DFT results

Q: What does MEAM (force field) give for MnFe2 in Cmcm (-2.4% biaxial strain in the (100) plane)?
A: The mean atomic volume is 11.7 Å³ per atom.

Task: estimate the DFT-r2SCAN result for CdSe (cadmium selenide) in P6₂22.
Answer: mean atomic volume 25.6 Å³ per atom
When CdSe (P63mc) is measured, the volume is 28.05 Å³/atom (diffraction).

Task: estimate the SevenNet-l3i5 (machine-learned potential) result for BaCaCdSe₃ in Cmcm.
Answer: mean atomic volume 29.9 Å³ per atom

Task: estimate the HSE06+D3(BJ) result for VN₂S₆ in R3 ((0001) in-plane biaxial strain of +0.75%).
Answer: mean atomic volume 16.6 Å³ per atom

Task: estimate the DFT-r2SCAN result for SnSi₃ in P3m1 (pressurized to 1 GPa).
Answer: mean atomic volume 23.2 Å³ per atom

Q: What does rSCAN give for ZrTiGe₂Sb₂ in P4mm?
A: The mean atomic volume is 19.9 Å³ per atom.

Q: What does HSE03 give for Pt₈Sn in I4/mmm?
A: The mean atomic volume is 15.6 Å³ per atom.

Task: estimate the HISS result for Pd₄Pt₂Ge₃ in Amm2.
Answer: mean atomic volume 14.9 Å³ per atom

Q: What does MACE-MPA-0 (machine-learned potential) give for BeTe in F-43m?
A: The mean atomic volume is 23.2 Å³ per atom.

Q: What does DFT (LDA) give for CoPtSi4 in P4/mmm (at 12 GPa)?
A: The mean atomic volume is 13.1 Å³ per atom.

Task: estimate the PBEsol+D3 result for RbLiTeCl₆ in P312 (remark: doubtful: it relaxed to a cell whose proportions differ from the given one's by over 8%).
Answer: mean atomic volume 28.4 Å³ per atom

Task: estimate the PET-OMat-S (machine-learned potential) result for Ga₂Se₂Te in I4₁md (ε_[001] = -0.5%, uniaxial).
Answer: mean atomic volume 30.2 Å³ per atom
Experiment gives unstrained Ga2Se2Te (I41md) a volume of 28.26 Å³/atom (diffraction).

Q: What does DFT-r2SCAN give for InVO₄ (indium vanadate) in F4̄3m?
A: The mean atomic volume is 26.3 Å³ per atom.
In experiments on InVO4 (Cmcm), the volume is 13.53 Å³/atom (diffraction).

Q: What does DFT-HSE06 give for n = 2 Ruddlesden–Popper Sr₃Ti₂O₇?
A: The mean atomic volume is 12.8 Å³ per atom.
When Sr3Ti2O7 (I4/mmm) is measured, the volume is 12.92 Å³/atom (diffraction).

Task: estimate the AM05 result for BaS2 in Immm (+3.6% biaxial strain in the (010) plane).
Answer: mean atomic volume 31.1 Å³ per atom
Experiment gives unstrained BaS2 (C2/c) a volume of 29.04 Å³/atom (diffraction).

Task: estimate the DFT-r2SCAN result for Ca4H5F3 in P-43m.
Answer: mean atomic volume 13.4 Å³ per atom

Q: What does DFT-PBEsol give for BaPdZnSi in R3m?
A: The mean atomic volume is 22.8 Å³ per atom.

Task: estimate the DFT-PBEsol result for rutile-type iridium dioxide ((110) in-plane biaxial strain of -2.4%).
Answer: mean atomic volume 10.2 Å³ per atom
When unstrained IrO2 (P42/mnm) is measured, the volume is 10.68 Å³/atom (diffraction).

Q: What does DFT-r2SCAN give for In2Te in R-3m (at 2 GPa)?
A: The mean atomic volume is 29.3 Å³ per atom.

Task: estimate the MACE-MPA-0 (machine-learned potential) result for TiRu₃ in P6₃/mmc.
Answer: mean atomic volume 14.2 Å³ per atom

Task: estimate the CHGNet 0.3.0 (machine-learned potential) result for AgPbSeF in P4/nmm (-1.5% biaxial strain in the (001) plane).
Answer: mean atomic volume 20.7 Å³ per atom

Q: What does DFT-HSE06 give for LaAuGe₂ in R3̄m?
A: The mean atomic volume is 21.8 Å³ per atom.

Q: What does SG4 give for Y₃ScO₆ in R3̄?
A: The mean atomic volume is 13.9 Å³ per atom.

Task: estimate the DFT-HSE06 result for ZrSi₂CGe₂ in Imm2.
Answer: mean atomic volume 18.7 Å³ per atom